First-principles data

compound; space group; functional; result; measured
MgSiO₃; Fddd; SCAN; average volume per atom 9.3 Å³ per atom; MgSiO3 (Pbca): volume = 10.41 Å³/atom (diffraction)
Ag₃GaSnO₅; C2/m; r2SCAN+rVV10; "calculated density 6.89 g/cc; energy above the convex hull of competing phases 73 meV atom⁻¹; cohesive energy 4.17 eV per atom; D(EF) 0.05 per eV per atom"; -